Calculated properties

| Compound | Symmetry | Case | measured | Method | Remark | Result |
|---|---|---|---|---|---|---|
| hexagonal Mg₂Pd₃O₈ | P6₃mc | - | - | r2SCAN+rVV10 | - | calculated band gap 1.15 eV |
| NaCl-type lithium iodide | - | - | volume 27.00 Å³/atom (diffraction) | DFT (PBE) | - | volume 27.2 Å³/atom |
| trigonal HgZnS₂ | P3m1 | - | - | DFT-LDA | - | elastic constant C13 58.95 GPa; elastic constant C33 137.8 GPa; elastic constant C44 17.23 GPa |
| cubic strontium stannate | Pm3̄m | at 10 GPa | - | DFT (PBEsol) | - | mean electron mass 0.23 m_e |
| tetragonal Pb₃ZrO₅ | I4/mcm | at 3 GPa | - | DFT (PBEsol) | - | lattice constant a 6.802 Å; lattice constant c 11.98 Å; density 9.503 g/cm³; mean distance to the nearest neighbour 2.183 Å; shortest distance from Zr to its first shell of neighbours 1.947 Å; longest distance from Zr to its first shell of neighbours 1.947 Å |
| monoclinic SnSi₅C₆ | Cm | -1.2% biaxial strain in the (001) plane | - | HSE06 hybrid DFT | - | calculated band gap 2.84 eV |
| monoclinic Ge₂HfN₄ | P2₁/m | - | - | PBE+rVV10L | doubtful: it includes the strain energy of another functional's geometry | energy of formation -0.55 eV/atom |
| cubic boron phosphide | - | - | BP (F-43m): smallest direct gap 4.25 eV (film, photo- and electroreflectance) | GFN1-xTB (tight binding) | - | calculated smallest direct gap 3.184 eV |